Calculated properties

| Formula | Symmetry | System | Method | Theoretical min. direct gap [eV] | measured |
|---|---|---|---|---|---|
| Ge2 S1 Se1 | P2_1/m, #11 | -1.6% axial strain in the [100] direction | DFT (PBE) | 1.038 | unstrained Ge2 S1 Se1 (alloy, Pnma): smallest direct gap 1.38 eV (polarised absorption and photoreflectance) |
| MoSSe | P3m1 | - | HSE06@PBE | 1.301 | - |
| AlAs | F-43m | on the lattice of AlP | GW (G0W0@LDA) | 3.587 | unstrained AlAs (zinc blende, F-43m): smallest direct gap 2.9 eV (photoresponse of surface barrier contact) |
| MgZnO2 | P3m1 | +0.8% uniaxial strain along [0001] | HSE06@PBE | 3.277 | MgZnO2 (alloy, P63mc): band gap 4.5 eV (film) |